Compound; Space group; Case; Functional; Volume per atom [A^3/atom]; experiment
GaAl3N4; P3m1; +1.2% uniaxial strain along [0001]; PBEsol; 10.8; -
monoclinic Pd3PtSn4; Pm, monoclinic; -; rMS-RPBEl; 19.3; -
orthorhombic Ca2SnO4 (calcium orthostannate); Pbam, orthorhombic; 6 GPa; vdW-DF3-opt1; 12.4; Ca2SnO4 (Pbam) at ambient pressure: volume = 13.02 Å³/atom (diffraction)
MgZnO2; R-3m; -; r2SCAN; 9.5; -
cubic ordered Sr0.75Ca0.25O; Pm-3m, cubic; +1% uniaxial deformation along [001]; LDA; 15.6; -
RhAg; P-3m1; -; MACE-MPA-0 (machine-learned potential); 16.0; -
tetragonal CsRbCa2P2; P4mm, tetragonal; -; r2SCAN; 34.1; -
tetragonal SrPbO2; P4mm, tetragonal; -; r2SCAN+rVV10; 17.5; -